Computed values

[PBEsol] NbSiC2 [P63mc]: elastic constant C33 = 392.8 GPa, elastic constant C44 = 40.99 GPa
[PBEsol] ordered Ga0.5Al0.5P [R3m]: elastic constant C33 = 182.3 GPa, elastic constant C44 = 39.36 GPa
[PBEsol] ordered GaP0.5As0.25Sb0.25 [P-42m]: elastic constant C33 = 111.4 GPa, elastic constant C44 = 53.35 GPa, Poisson's ratio (Hill average) = 0.247, Vickers hardness (empirical estimate) = 6.501 GPa, longitudinal speed of sound in a polycrystal = 5.102 km/s, transverse speed of sound in a polycrystal = 2.959 km/s
[r²SCAN] MgBaSi [P4/nmm]: elastic constant C33 = 54.14 GPa, elastic constant C44 = 20.96 GPa, Poisson's ratio (Hill average) = 0.215, longitudinal speed of sound in a polycrystal = 4.376 km/s, transverse speed of sound in a polycrystal = 2.637 km/s, elastic Debye temperature = 285.1 K
[PBE] magnesium metagermanate [R32]: elastic constant C33 = 335.0 GPa, elastic constant C44 = 92.64 GPa, Poisson's ratio (Hill average) = 0.263, longitudinal speed of sound in a polycrystal = 7.888 km/s, transverse speed of sound in a polycrystal = 4.476 km/s, elastic Debye temperature = 687.9 K; vs observed: MgGeO3 (ilmenite structure, R-3): longitudinal speed of sound 7.97 km/s (polycrystal), transverse speed of sound 4.21 km/s (polycrystal)
[PBE] ordered Sn0.5Ge0.5C7 [P-42m]: elastic constant C33 = 583.6 GPa, elastic constant C44 = 267.6 GPa, hole mass (harmonic mean over directions) = 0.367 m_e
[PBE] rutile titanium(IV) oxide [P42/mnm]: elastic constant C33 = 471.4 GPa, elastic constant C44 = 114.9 GPa, Poisson's ratio (Hill average) = 0.276, longitudinal speed of sound in a polycrystal = 9.234 km/s, transverse speed of sound in a polycrystal = 5.133 km/s, elastic Debye temperature = 772.8 K; vs observed: C33 484 GPa (single crystal, 300 K), C44 124 GPa (rutile, 298 K), Poisson's ratio 0.28 (296 K, purity 99.6%, sample density 4.01 g/cm3), longitudinal speed of sound 9.27 km/s (rutile, polycrystal), transverse speed of sound 5.15 km/s (rutile, polycrystal), Debye temperature 726 K (rutile)
[LDA] 2H-tungsten(IV) telluride: elastic constant C33 = 74.28 GPa, elastic constant C44 = 32.29 GPa, Poisson's ratio (Hill average) = 0.184